LDA run on Pb2Ge3Si7 (Cm) finished: cell volume per atom = 22 A^3/atom
PBEsol run on HfN2Zr (P4/mmm) finished: cell volume per atom = 12 A^3/atom
rVV10 run on O4Sn3Zn (P4mm) finished: formation energy from the elements = -1.3 eV per atom
PBE run on FeNi (P4mm), started as P4mm finished: net spin moment = 1.6 μB per atom [experiment: Fe0.5Ni0.5 (alloy, Fm-3m): saturation moment per atom 1.65 μB (magnetisation)]
PBE+D3(BJ) run on BrGaS (Pmmn), -2.4% uniaxial strain along [010] finished: E(ε) − E(0) = 2.551 meV/atom, longitudinal stress in uniaxial tension (+) or compression (−) = -1.467 GPa
PBEsol run on BaIn2Si2 (P4mm) finished: formation energy from the elements = 0.0 eV per atom
PBE run on CoNiRuSi6 (P3m1), -2.25% uniaxial strain along [0001], other dimensions held finished: electronic DOS in a window of about ±0.2 eV centered on the Fermi energy = 0.357 states/eV per atom, longitudinal stress in uniaxial tension (+) or compression (−) = -6.312 GPa
PBE run on Sc2GaBi3 (P-6m2), -1.5% biaxial strain in the (11-20) plane finished: lattice constant a = 4.638 angstrom, unit-cell edge length c = 9.070 angstrom, density ρ = 7.579 g/cm3, mean nearest-neighbour distance = 2.975 angstrom, shortest Bi–neighbor distance in the first coordination shell = 3.003 angstrom, longest Bi–X distance (X = first-shell neighbor) = 3.176 angstrom
PBE run on PdPtSi2 (P4/mmm) finished: formation energy from the elements = -0.2 eV per atom
PBE+U run on Ca4Fe2O8Sr (I4/mmm) finished: cell volume per atom = 13 A^3/atom
PBEsol run on Pb5S3Te2 (R-3m) finished: cell volume per atom = 29 A^3/atom
r²SCAN run on SSeZr (P3m1), -1.2% uniaxial strain along [11-20] finished: calculated band gap = 0.6 eV [experiment: unstrained SSeZr (alloy, P-3m1): band gap 1.32 eV (optical absorption)]
optB88-vdW run on SiGe (R-3m) finished: mh* (harmonic average over directions) = 0.077 m0
vdW-DF-cx run on 1T-HfSe2 (P-3m1), at 4 GPa finished: cell volume per atom = 22 A^3/atom
CHGNet 0.3.0 (machine-learned potential) run on LaPd5 (P6/mmm) finished: cell volume per atom = 19 A^3/atom [experiment: volume 17.97 Å³/atom (diffraction)]
PBE+D3(BJ) run on SeTeW (P6_3mc) (remark: without LO-TO splitting) finished: highest phonon wavenumber at q = 0 (without LO–TO splitting) = 280 cm-1
PBE run on In2Ga2Sb3P (R3m), +3% uniaxial strain along [11-20] finished: cell volume per atom = 31 A^3/atom
HSE06@PBE run on AgInPCl (P3m1), +4.5% biaxial strain in the (10-10) plane, other dimensions held finished: calculated band gap = 1.2 eV
PBE run on AsNb4P3 (Cc), Cc order with 50% unlike pairs finished: total energy with respect to the C2-ordered phase = -1.281 meV/atom
revPBE run on SnTi2 (P6_3/mmc), at 2.5 GPa (remark: doubtful) finished: electronic DOS in a window of about ±0.2 eV centered on the Fermi energy = 0.510 states/eV per atom
HSE06@PBE run on C5Si4Sn (P3m1) finished: calculated minimum direct band gap = 3.311 eV
PBE run on NiPt (Pmmn) (remark: doubtful) finished: average Fermi velocity = 2.655 10⁵ m/s
PBE run on AlGa5In2N8 (P3m1) finished: cell volume per atom = 13 A^3/atom
revPBE run on In2MnO6Ti (P-6m2) finished: maximum spin magnetic moment on a single atom = 3.530 μ_B
r2SCAN+rVV10 run on BaHfO7Ti2 (Imma), at 16 GPa finished: cell volume per atom = 11 A^3/atom
PBE run on MnCo7 (Cmm2), +3% uniaxial strain along [100], other dimensions held finished: mean nearest-neighbour distance = 2.483 angstrom, shortest Mn–neighbor distance in the first coordination shell = 2.509 angstrom, longest Mn–X distance (X = first-shell neighbor) = 2.565 angstrom
PBEsol run on CuPt-ordered AlAs2Ga (R3m) finished: density ρ = 4.486 g/cm3, mean nearest-neighbour distance = 2.455 angstrom
r²SCAN run on Te (Pm-3m), +3.38% shear strain between [100] and [001] finished: electronic DOS in a window of about ±0.2 eV centered on the Fermi energy = 0.547 states/eV per atom, average Fermi velocity = 16.09 10⁵ m/s, E(ε) − E(0) = 0.283 meV/atom, shear stress = 0.125 GPa
PBEsol run on N2NbTi (P4/mmm), on the lattice of HfTiN2 finished: calculated band gap = 0.0 eV
PBE+D3(BJ) run on HgPSe3 (C2/m) finished: lattice constant a = 6.606 angstrom, lattice constant b = 11.35 angstrom, unit-cell edge length c = 7.051 angstrom, density ρ = 6.206 g/cm3, mean nearest-neighbour distance = 2.323 angstrom, cell angle beta (conventional cell) = 108.5 deg [experiment: HgPSe3 (monoclinic, C2/c): density 6.2 g/cm³ (calculated from X-ray cell)]
PET-OMat-S (machine-learned potential) run on AlCoIrTi (Pmmm) finished: cell volume per atom = 14 A^3/atom
PBE+U run on zinc-blende MgSe finished: shear modulus (VRH average) = 16.32 GPa, E_VRH = 43.72 GPa, second-order elastic constant C11 = 57.80 GPa, second-order elastic constant C12 = 39.18 GPa, second-order elastic constant C44 = 23.76 GPa